First-principles data

PET-OMat-S (machine-learned potential) run on Ni₂In [P-3m1, trigonal] (remark: without LO-TO splitting) finished: highest zone-center phonon frequency = 220 cm⁻¹
r²SCAN run on galena (PbS), -0.5% biaxial strain in the (110) plane (remark: without LO-TO splitting) finished: highest zone-center phonon frequency = 59 cm⁻¹ [expt.: unstrained PbS (Fm-3m): highest zone-centre phonon 65.04 cm⁻¹ (300 K, zone-centre TO phonon)]
PET-OMat-S (machine-learned potential) run on Zr3NbCN2 [Imm2] (remark: without LO-TO splitting) finished: highest zone-center phonon frequency = 570 cm⁻¹
MACE-MPA-0 (machine-learned potential) run on Ba2CN2Cl2 [C2/m] (remark: without LO-TO splitting) finished: highest zone-center phonon frequency = 1995 cm⁻¹
DFT-LDA run on TaVSi [P4/nmm, tetragonal] (remark: without LO-TO splitting) finished: highest zone-center phonon frequency = 438 cm⁻¹
EAM (force field) run on Ag₅Ni₄ [I4/mmm, tetragonal] (remark: without LO-TO splitting) finished: highest zone-center phonon frequency = 254 cm⁻¹
GGA-PBEsol run on elpasolite Cs₂NaYbF₆ (remark: without LO-TO splitting) finished: highest zone-center phonon frequency = 484 cm⁻¹
HISS run on TiRu4In [F-43m] (remark: without LO-TO splitting) finished: highest zone-center phonon frequency = 311 cm⁻¹
AM05 run on Cs4RbAuO2S [P4/mmm] (remark: without LO-TO splitting) finished: highest zone-center phonon frequency = 581 cm⁻¹
GGA-PBEsol run on TaRh2Al5 [I4/mmm] (remark: without LO-TO splitting) finished: highest zone-center phonon frequency = 360 cm⁻¹
PET-MAD-S 1.6 (machine-learned potential) run on YPo [P6₃/mmc, hexagonal] (remark: without LO-TO splitting) finished: highest zone-center phonon frequency = 152 cm⁻¹
GGA-PBEsol run on In₄B₃P₆Sb [R3m, rhombohedral] (remark: without LO-TO splitting) finished: highest zone-center phonon frequency = 720 cm⁻¹
PET-OMat-S (machine-learned potential) run on Fe₂Se₃ [R-3, rhombohedral] (remark: without LO-TO splitting) finished: highest zone-center phonon frequency = 237 cm⁻¹
GGA-PBEsol run on Rh₃Te₂ [R32, rhombohedral] (remark: without LO-TO splitting) finished: highest zone-center phonon frequency = 226 cm⁻¹
HSE run on HfMn₂As₂ [I4/mmm, tetragonal] (remark: without LO-TO splitting) finished: highest zone-center phonon frequency = 396 cm⁻¹
MACE-MPA-0 (machine-learned potential) run on Ba2CaNb3O9 [P-3m1] (remark: without LO-TO splitting) finished: highest zone-center phonon frequency = 598 cm⁻¹
PET-OMat-S (machine-learned potential) run on YFeIn [C2/m, monoclinic] (remark: without LO-TO splitting) finished: highest zone-center phonon frequency = 260 cm⁻¹
PET-OMat-S (machine-learned potential) run on FeAu₉Zn₂ [P4/mmm, tetragonal] (remark: without LO-TO splitting) finished: highest zone-center phonon frequency = 146 cm⁻¹
MACE-MPA-0 (machine-learned potential) run on Hg5S4Te [I-4] (remark: without LO-TO splitting) finished: highest zone-center phonon frequency = 234 cm⁻¹
PET-MAD-S 1.6 (machine-learned potential) run on Ag2CdSiS4 [I-42m] (remark: without LO-TO splitting) finished: highest zone-center phonon frequency = 494 cm⁻¹
SevenNet-l3i5 (machine-learned potential) run on Mg₂Y₃Tl [P-3m1, trigonal] (remark: without LO-TO splitting) finished: highest zone-center phonon frequency = 188 cm⁻¹
SevenNet-l3i5 (machine-learned potential) run on RbCuGaF₆ [P312, trigonal] (remark: without LO-TO splitting) finished: highest zone-center phonon frequency = 472 cm⁻¹
EAM (force field) run on MgAg₃ [Pmmn, orthorhombic] (remark: without LO-TO splitting) finished: highest zone-center phonon frequency = 269 cm⁻¹
GGA-PBEsol run on HfOS [P213] (remark: without LO-TO splitting) finished: highest zone-center phonon frequency = 596 cm⁻¹
PET-OMat-S (machine-learned potential) run on La₃CuZrS₇ [P6₃, hexagonal] (remark: without LO-TO splitting) finished: highest zone-center phonon frequency = 371 cm⁻¹
MACE-MPA-0 (machine-learned potential) run on ordered Cs₁.₅K₁.₅Sb [R-3m, rhombohedral] (remark: without LO-TO splitting) finished: highest zone-center phonon frequency = 158 cm⁻¹
SevenNet-l3i5 (machine-learned potential) run on Sr₂RuSnO₆ [P4/mmm, tetragonal] (remark: without LO-TO splitting) finished: highest zone-center phonon frequency = 722 cm⁻¹
HSE run on Sc₅Co₄Si [P4/mmm, tetragonal] (remark: without LO-TO splitting) finished: highest zone-center phonon frequency = 319 cm⁻¹
MACE-MPA-0 (machine-learned potential) run on PdNi₂InSb [P3m1, trigonal] (remark: without LO-TO splitting) finished: highest zone-center phonon frequency = 239 cm⁻¹
GGA-PBEsol run on LaCdPSe [R-3m, rhombohedral] (remark: without LO-TO splitting) finished: highest zone-center phonon frequency = 247 cm⁻¹
SOGGA11 run on LiSr₂AgP₂ [P-6m2, hexagonal] (remark: without LO-TO splitting) finished: highest zone-center phonon frequency = 386 cm⁻¹
MACE-MPA-0 (machine-learned potential) run on Pd₄Cu₅ [I4/mmm, tetragonal] (remark: without LO-TO splitting) finished: highest zone-center phonon frequency = 209 cm⁻¹